Calculated properties

When Li2CaPbCl6 in R3 is calculated with r²SCAN-L (remark: doubtful: it includes the strain energy of another functional's geometry), the E_f is -2.0 eV atom⁻¹.
We ran HSE06 on ZrTi2PtSi4 in #6 (+1.6% (001) biaxial strain) and found that its average DOS within approximately ±0.2 eV of the Fermi level is 0.269 states/eV per atom.
We ran PBEsol on UPd2Si2 in #139 and found that its unit-cell edge length a is 4.000 Å, its unit-cell edge length c is 10.24 Å, its density is 10.28 g cm⁻³, its mean nearest-neighbour distance is 2.506 Å, its shortest bond length from Si to its first coordination sphere is 2.290 Å and its distance from Si to its farthest first-shell neighbor is 2.450 Å. Measurements on it find a = 4.097 Å.
We ran r²SCAN on AuPd2AgSn2 in #156 and found that its average DOS within approximately ±0.2 eV of the Fermi level is 0.318 states/eV per atom.
We ran N12 on Sc3CuSiSe7 in #173 (remark: doubtful: it includes the strain energy of another functional's geometry) and found that its E_f is -1.0 eV atom⁻¹.
We ran MACE-MPA-0 (machine-learned potential) on Nb5Se3S in #8 and found that its wavenumber of the lowest-lying optical phonon at the Brillouin zone centre (negative if imaginary) is 79.30 1/cm.
When Ba3GeBr2 in #71 is calculated with PET-OMat-S (machine-learned potential), the E_f is -1.5 eV atom⁻¹.
We ran PET-OMAD-S+D3(BJ) (machine-learned potential) on ordered Al0.5Ga0.5S in #8 and found that its E_f is -0.8 eV atom⁻¹.
We ran PET-OMat-S (machine-learned potential) on Pb3CdSeTe3 in #8 (+2% (001) biaxial strain) and found that its ΔE vs. the undeformed cell is 5.453 meV/atom and its mean biaxial stress (tension positive) is 1.210 GPa.
When Na2TlNbO4 in #121 is calculated with HSE06, the average volume per atom is 17 Å³ per atom.
When FePd6Pt in #123 is calculated with r²SCAN, the average DOS within approximately ±0.2 eV of the Fermi level is 0.932 states/eV per atom, the spin polarization near the Fermi level is -48.44 % and the largest atomic spin magnetic moment is 3.515 Bohr magnetons.
When CH3Cl3Sn in #62 (applied [001]–[010] shear of +3.6%) is calculated with rVV10, the theoretical direct band gap is 3.250 eV.
We ran PBEsol on MgTaCo2 in #225 and found that its elastic modulus C12 is 137.1 GPa, its elastic modulus C44 is 100.3 GPa, its largest atomic spin magnetic moment is 0.540 Bohr magnetons, its VRH Poisson's ratio is 0.298, its longitudinal acoustic velocity (polycrystalline average) is 5.384 km s⁻¹ and its S-wave velocity of the polycrystalline material is 2.890 km s⁻¹.
We ran r²SCAN+D3(BJ) on AlInSi2Te6 in #149 and found that its K0 is 28 GPa.
We ran SevenNet-0 (machine-learned potential) on FeCo3Zn4 in P4/mmm and found that its average volume per atom is 12 Å³ per atom.
We ran PBEsol on Mn2Au3 in #139 (+2% (001) biaxial strain) and found that its average DOS within approximately ±0.2 eV of the Fermi level is 0.437 states/eV per atom, its spin polarization near the Fermi level is -26.63 %, its largest atomic spin magnetic moment is 3.820 Bohr magnetons, its μ_orb of the most magnetic element is -0.008 Bohr magnetons, its ΔE vs. the undeformed cell is 6.633 meV/atom and its mean biaxial stress (tension positive) is 3.400 GPa.
We ran LDA on C12H10Cl2ZnN2O4 in #2 (remark: doubtful) and found that its hole conductivity effective mass (directional harmonic mean) is 1.416 m_e.
We ran MN12-L on ScHfAl4 in #216 and found that its reflectance R at λ = 589 nm is 63.16 %, its real refractive index (589 nm) is 4.181, its Im(ñ) at 589 nm is 4.307, its real refractive index (193 nm) is 1.357 and its Im(ñ) at 193 nm is 2.677.
When MgTe2 in #166 is calculated with SCAN, the average DOS within approximately ±0.2 eV of the Fermi level is 0.137 states/eV per atom.
We ran PBEsol on ZrNb2C2 in Immm (remark: without LO-TO splitting) and found that its highest-frequency Γ mode without LO–TO splitting is 629 1/cm.
We ran SevenNet-0 (machine-learned potential) on Pb7STe6 in C2/m and found that its wavenumber of the lowest-lying optical phonon at the Brillouin zone centre (negative if imaginary) is 18.31 1/cm.
When Mg2SnSiN4 in I-4 (-4.5% biaxial strain in the (001) plane) is calculated with r²SCAN, the unit-cell edge length a is 4.490 Å, the unit-cell edge length c is 9.297 Å, the density is 4.455 g cm⁻³, the mean nearest-neighbour distance is 1.863 Å, the shortest bond length from Mg to its first coordination sphere is 2.041 Å and the distance from Mg to its farthest first-shell neighbor is 2.060 Å.
When Cd2Zn3Se3Te2 in #160 is calculated with M06, the theoretical direct band gap is 1.216 eV.
We ran B3LYP on Sc2Ge2O7 in C2/m (on the lattice of Sc2Si2O7) and found that its theoretical energy band gap is 6.9 eV.
We ran r²SCAN on Ni2AgSn6 in #12 and found that its average volume per atom is 22 Å³ per atom.
When RuAsS in #4 is calculated with PBEsol, the E_f is -0.6 eV atom⁻¹.
When In4Al2N3As3 in P3m1 (on the lattice of In4Ga2N3As3) is calculated with PBEsol, the average DOS within approximately ±0.4 eV of the Fermi level is 0.146 states/eV per atom.
When TlSbF6 in #148 is calculated with HSE06, the theoretical direct band gap is 6.154 eV, the shear modulus (VRH average) is 5.80 GPa, the Hill-averaged Young's modulus is 14.80 GPa, the energy relative to the R-3m phase is -0.32 meV/atom, the longitudinal acoustic velocity (polycrystalline average) is 1.907 km s⁻¹ and the S-wave velocity of the polycrystalline material is 1.062 km s⁻¹.
When IrMn7 in #225 (uniaxially strained by -0.5% along [001]) is calculated with PBEsol, the density is 10.99 g cm⁻³, the mean nearest-neighbour distance is 2.486 Å, the shortest bond length from Ir to its first coordination sphere is 2.486 Å, the distance from Ir to its farthest first-shell neighbor is 2.494 Å and the mean transverse strain ε_trans is 0.179 %.
When GaBPAs in #25 is calculated with HSE03, the theoretical energy band gap is 0.7 eV.
When BaZn2Si in #160 is calculated with PET-OMat-S (machine-learned potential), the average volume per atom is 25 Å³ per atom.
When Pb3SeTe2 in #65 is calculated with r²SCAN, the unit-cell edge length a is 5.702 Å, the lattice parameter b is 16.50 Å, the unit-cell edge length c is 3.857 Å, the density is 8.747 g cm⁻³, the mean nearest-neighbour distance is 3.257 Å and the shortest bond length from Pb to its first coordination sphere is 3.177 Å.